Calculated properties

formula	space group	system	expt.	method	V/N [A^3/atom]
moncheite (platinum ditelluride)	-	-	volume = 24.43 Å³/atom (diffraction)	GGA-PBE	25.9
Ga₃Te₂S	I4/mmm	under 3 GPa	-	r2SCAN+rVV10	21.7